DFT results

MACE-MPA-0 (machine-learned potential) predicts that MnCaPH in P6_3mc, No. 186 (remark: not the ground state) has a volume of 16.8 Å³ per atom.
PET-OMat-S (machine-learned potential) predicts that BiScS3 in P-1, No. 2 (P-1 ordering, 58% unlike pairs) has a volume of 25.5 Å³ per atom.
r2SCAN gives Y5O in R-3m a volume of 26.7 Å³ per atom.
r2SCAN predicts that In5Ag in Cmmm, No. 65 (-1.6% equibiaxial strain in (100)) has a volume of 24.0 Å³ per atom.
As measured, MnPt (P4/mmm) has a volume of 14.66 Å³/atom (diffraction). PBEsol gives MnPt in P4/mmm, No. 123 a volume of 13.9 Å³ per atom.
Measurements on GaRh (Pm-3m) find a volume of 13.55 Å³/atom (diffraction). LDA gives B2 GaRh a volume of 13.2 Å³ per atom.
revTPSS gives AlTi5 in P-62m, No. 189 a volume of 16.5 Å³ per atom.
optB86b-vdW gives Pd2FeTi in I4/mmm, No. 139 a volume of 14.1 Å³ per atom.
When CoSi2 (Fm-3m) is measured, the volume is 12.87 Å³/atom (diffraction). GFN1-xTB (tight binding) gives CoSi2 in C2/m, No. 12 a volume of 13.9 Å³ per atom.
HSE06 gives Hg2Au2La in I4/mmm, No. 139 a volume of 24.0 Å³ per atom.
In experiments on CS14 (R-3m), the volume is 25.30 Å³/atom (diffraction). r2SCAN+rVV10+SOC predicts that CS14 in R-3m, No. 166 has a volume of 25.4 Å³ per atom.
HSE06 gives Ag2KPCl6 in R3, No. 146 a volume of 31.8 Å³ per atom.